Computed values

Compound  Symmetry  System  Theory  Remark  Result  experiment
Zr2V3Pt  P63/mmc  -  MACE-MPA-0 (machine-learned potential)  -  volume 17 Å3/atom  -
Ti4Ru3Cu  Pmmm  Sc substituting for Ti (next to 4 Cu and 4 Ru), 1 in 16  r2SCAN  -  average DOS within approximately ±0.4 eV of the Fermi level 0.575 states/eV per atom  -
BaTiO3  C2221  Ca substituting for Ba (site 1 of 2), 1 in 6  r2SCAN  -  substitution energy E_sub 0.6 eV  -
CaCoSi  P4/nmm  (100) facet, slab thickness = 5.8 Å  PBEsol  -  surface formation energy 1.4 J/m²  -
Ga5AlPAs5  Cm  point defect V_As⁰ (site 4 of 5), 36-atom simulation cell, with respect to the elemental phases  PBEsol  -  E_form 3.2 eV  -
Sc5Ti3As8  Cm  -  r2SCAN  -  average DOS within approximately ±0.4 eV of the Fermi level 0.438 states/eV per atom; mixing enthalpy with respect to P63/mmc ScAs and P63/mmc TiAs 40.49 meV per atom  -
ordered Hf0.5Zr2.5AuN  I4/mmm  -  r2SCAN  -  ΘD (elastic) 369.5 K  -
CaCo2N2  I4/mcm  -  r2SCAN  -  volume 14 Å3/atom  -
Bi2Te3-type In2Te3  R-3m  point defect Sn_In, 1/14 substitution  LDA  -  average DOS within approximately ±0.4 eV of the Fermi level 0.390 states/eV per atom  -
K2GeF6  Fm-3m  -  PBEsol  -  volume 15 Å3/atom  K2GeF6 (P-3m1): volume = 14.13 Å³/atom (diffraction)
PbHfO3  P21/m  (010) facet, slab thickness = 5.1 Å  HSEsol  -  theoretical bandgap energy 4.4 eV  bulk PbHfO3 (perovskite, Pbam): band gap = 3.4 eV (optical measurement)
LaPTe  Pnma  (010) facet, slab thickness = 6.0 Å  optPBE-vdW  doubtful: it includes the strain energy of another functional's geometry  surface formation energy 1.0 J/m²  -